Simulation summary

1. TbCrO3 (Pnma): HSE06 (remark: 4f levels left out) calculated VBM–CBM gap 4.41 eV [measured: optical gap 3.27 eV (from a Tauc plot for a direct gap, at an unstated temperature, by diffuse reflectance, on a powder)]